{"compound": "VSiC₂", "space_group": "P3m1", "system": "under uniaxial strain of +1% in the [112̄0] direction, other dimensions fixed", "method": "OFR2", "mean density of states in a window of roughly ±0.4 eV centred on EF [states/eV per atom]": 0.376}
{"compound": "Ag₂S", "space_group": "Cmcm", "method": "HSE06", "remark": "doubtful: it relaxed to a cell whose proportions differ from the given one's by over 8%", "average volume per atom [A^3/atom]": 22.4, "experimental value": "Ag2S (P21/c): volume 18.93 Å³/atom (diffraction)"}
{"compound": "SOCl2", "space_group": "P21/m", "method": "RS-DDH", "computed band gap [eV]": 6.12}
{"compound": "Ti₃Rh₂Cu₂Al", "space_group": "Pmm2", "system": "under biaxial strain of +1.6% in the (001) plane", "method": "LAK", "mean density of states in a window of roughly ±0.2 eV centred on EF [states/eV per atom]": 0.815}